r2SCAN+rVV10 predicts that Bi₃O₂Se₃ (I4/mmm, #139) has a V/N of 22.6 Å^3/atom.
r2SCAN gives Ta3V2OsIr2 (Pmm2) a V/N of 15.5 Å^3/atom.
PBE gives dicalcium aluminate (Ima2, #46) a V/N of 11.6 Å^3/atom.
r2SCAN+U gives FeMo₃O₆ (Pc, #7) a V/N of 11.8 Å^3/atom.
r2SCAN predicts that CoMnO(AsO₄) (C2/c, #15) has a V/N of 11.8 Å^3/atom.
r2SCAN predicts that B3AsO6 (C2) has a V/N of 10.7 Å^3/atom.
r2SCAN+rVV10 predicts that PdSe5 (P-1) has a V/N of 24.6 Å^3/atom.
r2SCAN predicts that LiMg2Tl (Fm-3m) has a V/N of 20.6 Å^3/atom. In experiments on it, the volume is 19.97 Å³/atom (diffraction).
r2SCAN+rVV10 predicts that CaCdSb2 (Imm2) has a V/N of 27.3 Å^3/atom.
HSE06+D3 predicts that Hf₂Sn₂Se₅S (Pmn2₁, #31) has a V/N of 24.8 Å^3/atom.
r2SCAN predicts that RbMgAs (P6̄m2, #187) has a V/N of 32.2 Å^3/atom.
r2SCAN gives V₃OsBe₃ (P6mm, #183) a V/N of 11.3 Å^3/atom.
r2SCAN+U predicts that Na2NiFeO4 (P2/m) has a V/N of 10.3 Å^3/atom.
r2SCAN predicts that Cu₃O₄ (Fm3̄m, #225) has a V/N of 12.5 Å^3/atom.
PBE predicts that Nb₆RhGe (Pm3̄, #200) has a V/N of 17.2 Å^3/atom.
r2SCAN gives Nb2Co7 (Fmmm) a V/N of 12.2 Å^3/atom.
HSE06 gives Na3Lu3Te2O12 (P1) a V/N of 12.3 Å^3/atom.
r2SCAN gives BaZn₂ (Imma, #74) a V/N of 25.8 Å^3/atom.
PBE predicts that LiMnPtSn (F-43m) has a V/N of 16.1 Å^3/atom.
r2SCAN gives CaCu₂Sn (Fm3̄m, #225) a V/N of 18.1 Å^3/atom.
PBE predicts that Be₅P₄N₁₀ (Cm, #8) has a V/N of 8.5 Å^3/atom.
PBE predicts that K₃OBr (Pm3̄m, #221) has a V/N of 29.3 Å^3/atom.
r2SCAN+rVV10 predicts that Ba2CuWO6 (I4/mmm) has a V/N of 13.3 Å^3/atom. In experiments on Ba2CuWO6 (I4/m), the volume is 13.37 Å³/atom (diffraction).
PBE gives Lu₆O₇S₂ (Pm, #6) a V/N of 15.4 Å^3/atom.
r2SCAN predicts that BaSrZrO₄ (Pbcm, #57) has a V/N of 16.2 Å^3/atom.
PBE gives PbAs2S12 (P1) a V/N of 33.2 Å^3/atom.
PBE gives ZnZr(BO3)2 (R-3) a V/N of 10.2 Å^3/atom.
r2SCAN+rVV10 predicts that Hg₃AsO₄ (P2₁/c, #14) has a V/N of 16.7 Å^3/atom. In the lab, it shows a volume of 16.99 Å³/atom (diffraction).
r2SCAN predicts that Na₂NiO₂ (Cmc2₁, #36) has a V/N of 11.6 Å^3/atom. Experiment gives it a volume of 11.84 Å³/atom (diffraction).
r2SCAN gives Th₂Pd₂Sn (Cmmm, #65) a V/N of 24.2 Å^3/atom.
r2SCAN predicts that KAg₃F₄ (Pm3̄m, #221) has a V/N of 15.6 Å^3/atom.
r2SCAN+rVV10 gives Rb2MgSiS4 (C2) a V/N of 28.0 Å^3/atom.